Q: What does DFT (PBE) give for rhombohedral germanium monotelluride?
A: The mean atomic volume is 28.0 Å³ per atom.
Experiment gives GeTe (Fm-3m) a volume of 27.27 Å³/atom (diffraction).

Q: What does SevenNet-0 (machine-learned potential) give for TiHfCAs (P4/mmm, #123)?
A: The mean atomic volume is 15.5 Å³ per atom.